{"compound": "AgCuAl2Te4", "space_group": "I-42m", "method": "MACE-MPA-0 (machine-learned potential)", "lowest optical phonon at the zone centre (negative if imaginary) [cm⁻¹]": 38.91}
{"compound": "FeCu2Al4", "space_group": "R-3m", "system": "(0001) surface, 6.6 Å film", "method": "MS-B86bl", "remark": "doubtful: it includes the strain energy of another functional's geometry", "surface energy [J/m²]": 1.46}
{"compound": "Cu2ZnSnS4", "space_group": "P-42c", "system": "neutral Sn vacancy, 32-atom cell, from the pure elements", "method": "r²SCAN", "formation energy [eV]": 3.37}
{"compound": "BaH2TeO2F4", "space_group": "Pmn21", "system": "(100) surface, 12.3 Å film", "experiment": "bulk BaH2TeO2F4 (Pmn21): optical gap 5.9 eV", "method": "HSE", "calculated smallest direct gap [eV]": 6.411}